compound, space group, system, experiment, functional, remark, result
In2Ga5AlN8, P3m1, -0.8% (0001) biaxial strain, -, DFT (PBE), -, me* 0.13 mₑ
Si3P4, P31c, -, -, PET-MAD-S 1.6 (machine-learned potential), -, frequency of the lowest Γ-point optical mode (negative values denote imaginary frequencies) 62.26 cm⁻¹
Ti2Pt2GeSi, Pmn21, +0.5% [010] uniaxial strain, -, DFT (r2SCAN), "doubtful: the average over energy may be far from the value at the Fermi level itself, and can even change the other way", DOS within ~0.4 eV of EF 0.384 states/eV per atom
w-BN, P63mc, "+2.4% uniaxial strain along [1-100], other dimensions held", "unstrained BN (phase not stated): electronic permittivity 4.5 (optical dielectric constant); unstrained BN (zinc blende, F-43m): refractive index 2.1 (300 K, infrared)", DFT (PBE), -, frequency of the lowest Γ-point optical mode (negative values denote imaginary frequencies) 468.6 cm⁻¹; average electronic part of the relative permittivity 4.645; long-wavelength index of refraction (isotropic average) 2.155
yttrium tantalate (YTaO4), P-4m2, -, -, DFT (PBE), doubtful, directional harmonic mean hole mass ⟨1/mh*⟩⁻¹ 1.356 mₑ
SrHfCu2Sb4, P4mm, under an applied pressure of 2 GPa, -, DFT (PBEsol), -, DOS within ~0.2 eV of EF 0.367 states/eV per atom
Fe2CoPt, P2/m, -, -, DFT (r2SCAN), doubtful: it includes the strain energy of another functional's geometry, enthalpy of formation -0.11 eV/atom
wurtzite aluminum antimonide, -, -, AlSb (F-43m): volume 28.86 Å³/atom (diffraction), PET-OMAD-S (machine-learned potential), -, V/N 29.1 Å3/atom